DFT results

According to r²SCAN, Ti6Fe2CoIr3 in I4mm (remark: doubtful: the reference from which the result counts may be unsound) has a mixing energy relative to Ti3FeIr2 and Ti3FeCo2 in the P4/mmm structure of -52.02 meV atom⁻¹.
According to r2SCAN+SOC, the (11-20) surface of V3Mo2 in R-3m (4.2 Å film) has a computed VBM–CBM gap of 0.00 eV.
According to HSE, NaBaHgBi(110) surface in F-43m, no. 216 (d_slab = 11.3 Å) has a γ_surf of 0.35 J/m2.
According to MACE-MPA-0 (machine-learned potential), indium on the zinc site (InZn) (site 3 of 4) in ordered Cd0.5Zn0.5S0.875Se0.125 in P3m1, no. 156 (1/12 substitution) has a substitutional energy of 0.65 eV.
According to GGA-PBEsol, InAlTe3(001) surface in P2_1/c, no. 14 (d_slab = 11.1 Å) has an ionization potential of 5.14 eV.
At the HSE level, TiPt2Zn2(110) surface in C2/m, no. 12 (d_slab = 9.8 Å) shows a mean density of states in a window of roughly ±0.2 eV centred on E_F of 0.490 states/eV per atom.
At the SevenNet-0 (machine-learned potential) level, ScSeS in P-1, no. 2 shows a B_0 of 44 GPa.
According to r2SCAN+rVV10, nickel on the zinc site (NiZn) in SrPtZn in P-6m2, no. 187 (1/8 substitution) (remark: doubtful) has a substitutional energy of 0.95 eV.
At the r2SCAN+D4 level, cadmium on the indium site (CdIn) in delafossite AgInO2 (1/7 substitution) shows a maximum local spin moment of 0.074 μB.
At the r2SCAN+SOC level, V substituting for Ti in Zr2TiC3 in I4/mmm (1 in 5) shows a mean density of states in a window of roughly ±0.4 eV centred on E_F of 0.182 states/eV per atom.
According to r²SCAN, CuInSn(110) surface in F-43m, no. 216 (d_slab = 8.9 Å) has an average nearest-neighbor distance of 2.692 Å, a slab thickness between the outermost nuclei of 6.988 Å and a shortest interatomic distance of 2.628 Å.
According to HSE, LuCu2Si2 in I4/mmm has a mean density of states in a window of roughly ±0.4 eV centred on E_F of 0.173 states/eV per atom.
At the r2SCAN+SOC level, Pt6Cu5Al in Cmmm, no. 65 shows a mean density of states in a window of roughly ±0.4 eV centred on E_F of 0.587 states/eV per atom.
According to HSE, Ga2GeTe in I-42d, no. 122 has a ΔE_f of -0.25 eV atom⁻¹.
At the r2SCAN+rVV10 level, the (0001) surface of Co2Ni3Cu in P-3m1 (6.1 Å film) shows a net magnetization of 1.02 μB/atom.
According to HSE, CrAl2(001) surface in I4_1/amd, no. 141 (d_slab = 17.3 Å) has a net magnetization of 1.14 μB/atom.
According to r²SCAN, Bi substituting for Ti in orthorhombic CaTiO3 in Pnma (1 in 8) (remark: doubtful: the moment doesn't fit the electron count, so bands are partly filled on this k-mesh) has a total magnetic moment per cell of 0.778 μB and a maximum local spin moment of 0.127 μB.
According to r²SCAN, a neutral silver vacancy (VAg) (site 3 of 4) in Ag3Al in P4/mmm, no. 123 (32-atom host supercell) has a mean density of states in a window of roughly ±0.4 eV centred on E_F of 0.270 states/eV per atom.
At the GGA-PBEsol level, a (010) film of PtAg3 (around 8 Å thick, {110} surface in the parent cubic setting) (remark: doubtful) shows a mean density of states in a window of roughly ±0.2 eV centred on E_F of 0.287 states/eV per atom.
At the r2SCAN+D3(BJ) level, Pt substituting for Tl in BaTlAs in P3m1 (1 in 9) (remark: doubtful: it includes the strain energy of another functional's geometry) shows a substitutional energy of 0.33 eV.
At the DFT-LDA level, a neutral B vacancy in BaBiBO4 in P-1 (28-atom cell) shows a total magnetic moment per cell of 1 μB and a maximum local spin moment of 0.568 μB.
According to r²SCAN, LiRuO3 in R-3c (remark: doubtful: a missing or small moment may come from starting with too little spin, or none) has a mean density of states in a window of roughly ±0.4 eV centred on E_F of 0.617 states/eV per atom.
According to SevenNet-l3i5 (machine-learned potential), a neutral tantalum-on-molybdenum antisite (TaMo) (next to 4 Mo and 4 Ta) in Ta5Mo3 in Pmm2, no. 25 (Mo-rich limit, 32-atom supercell) has a formation energy of 0.18 eV.
According to r2SCAN+D3(BJ), the (010) surface of Sc3Ga2N5 in Immm (6.7 Å film) has a γ_surf of 1.44 J/m2.
According to MVS, Cu2InSeS2 in Cc, no. 9 has a mean density of states in a window of roughly ±0.4 eV centred on E_F of 0.488 states/eV per atom.
At the HSE level, niobium on the silicon site (NbSi) in zinc blende Si0.5Ge0.5 in F-43m, no. 216 (1/27 substitution) (remark: doubtful: it includes the strain energy of another functional's geometry) shows a substitutional energy of 2.91 eV.
At the r²SCAN level, a neutral Mg-on-Zn antisite (next to 2 Se and 2 Te) in MgZn3Se3Te in Amm2 (32-atom cell) shows a computed widest gap in the density of states around E_F of 1.777 eV and a computed ε(lowest unoccupied) − ε(highest occupied) of 1.777 eV.
At the r²SCAN level, a (10-11) film of MgPd6Ga8 (roughly 12 angstroms thick, using the ordered phase's crystallographic axes) shows an electron work function of 4.52 eV.
According to PET-OMat-S (machine-learned potential), yttrium on the strontium site (YSr) in SrPdIn4 in P2_1/m, no. 11 (1/4 substitution) has a substitutional energy of 0.07 eV.
According to MGGAC, phosphorus on the tellurium site (PTe) in GaBiTe2 in R-3m, no. 166 (1/14 substitution) has a computed widest gap in the density of states around E_F of 0.353 eV and a computed ε(lowest unoccupied) − ε(highest occupied) of 0.000 eV.
At the MACE-MPA-0 (machine-learned potential) level, a neutral Cu vacancy in Ti4Cu3O12 in Im-3 (38-atom cell, from the pure elements) shows a formation energy of 2.87 eV.
At the r2SCAN+SOC level, Bi substituting for Zn in ZnTe in P6422 (1 in 12) shows a computed widest gap in the density of states around E_F of 0.577 eV and a computed ε(lowest unoccupied) − ε(highest occupied) of 0.000 eV. In experiments on undoped ZnTe (F-43m), the band gap is 2.26 eV.